PET-MAD-S 1.6 (machine-learned potential) run on trigonal ordered Hf₁.₅Ti₀.₅AlC (P3m1), +1.5% equibiaxial strain in (101̄0) finished: cell volume per atom = 16.1 Å³/atom
PBE+D3(BJ) run on trigonal ordered In₀.₁₂₅Ga₀.₆₂₅Al₀.₂₅Se (P3m1), -3% equibiaxial strain in (0001) finished: a = 3.681 angstrom, c = 32.81 angstrom, ρ = 4.957 g/cc, mean NN distance = 2.468 angstrom, minimum first-shell distance around Ga = 2.448 angstrom, d_max from Ga to its first coordination shell = 2.606 angstrom
DFT (r2SCAN) run on trigonal ordered Sc₀.₂₅In₀.₂₅Al₀.₅N (P3m1), pressure: 4.5 GPa finished: lowest zone-centre optic mode frequency (negative when imaginary) = 73.56 cm-1, average electronic part of the relative permittivity = 5.378, long-wavelength refractive index n∞ averaged over polarisation directions = 2.319
DFT (PBEsol) run on Cu2CoSnS4 (I-42m) (remark: not the ground state) finished: computed energy gap = 0.00 eV
DFT (LDA) run on trigonal PtSn₂Se₆ (P3̄m1), +2.4% axial strain in the [112̄0] direction finished: computed energy gap = 0.00 eV
PBEsol+SOC run on hexagonal MnTe (P6₃/mmc) finished: average band velocity magnitude at EF = 2.955 10⁵ m/s, max. atomic spin moment ms = 3.700 Bohr magnetons [observed: ordered moment 4.62 μB (for Mn, at 2 K, by neutron diffraction, on a single crystal)]
DFT (PBE) run on TiNbSi4 (F222), -1.5% biaxial strain in the (001) plane finished: D(E) averaged from about 0.2 eV below to about 0.2 eV above EF = 0.261 states/eV per atom
AM05 run on orthorhombic CuBiSrS₃ (Cmcm) finished: enthalpy of formation = -0.95 eV per atom
PET-OMat-S (machine-learned potential) run on monoclinic GeSi₂P₄ (P2₁/m), -2.4% equibiaxial strain in (100) finished: cell volume per atom = 22.0 Å³/atom
DFT (PBEsol) run on orthorhombic ordered InSb₀.₈₇₅As₀.₁₂₅ (Fmm2) finished: computed energy gap = 0.00 eV
r2SCAN+D3(BJ) run on monoclinic AlIn₅P₆ (Cm) (remark: doubtful: it includes the strain energy of another functional's geometry) finished: enthalpy of formation = -0.41 eV per atom
PBE+D3(BJ) run on beta-quartz SiO₂, pressure: 10 GPa (remark: doubtful) finished: hole eff. mass (directional harmonic avg.) = 2.286 m_e
DFT (LDA) run on monoclinic ordered CoNiSi₀.₅Ge₁.₅ (Pm), +1.6% equibiaxial strain in (001), other strain components zero finished: computed energy gap = 0.00 eV
DFT (r2SCAN) run on monoclinic ordered Mg₀.₂₅Cd₀.₂₅Zn₀.₅O (Pm), +1.5% [100]/[010] shear strain finished: mean NN distance = 1.993 angstrom, minimum first-shell distance around Mg = 1.976 angstrom, d_max from Mg to its first coordination shell = 2.007 angstrom
PET-OMAD-S (machine-learned potential) run on cubic SnZnAgMg (F4̄3m) finished: lowest zone-centre optic mode frequency (negative when imaginary) = 78.68 cm-1
MACE-MPA-0 (machine-learned potential) run on cubic CuCl₂ (Fm3̄m) (remark: doubtful: it includes the strain energy of another functional's geometry) finished: enthalpy of formation = -0.17 eV per atom [observed: CuCl2 (C2/m): formation enthalpy -220.1 kJ/mol (298 K)]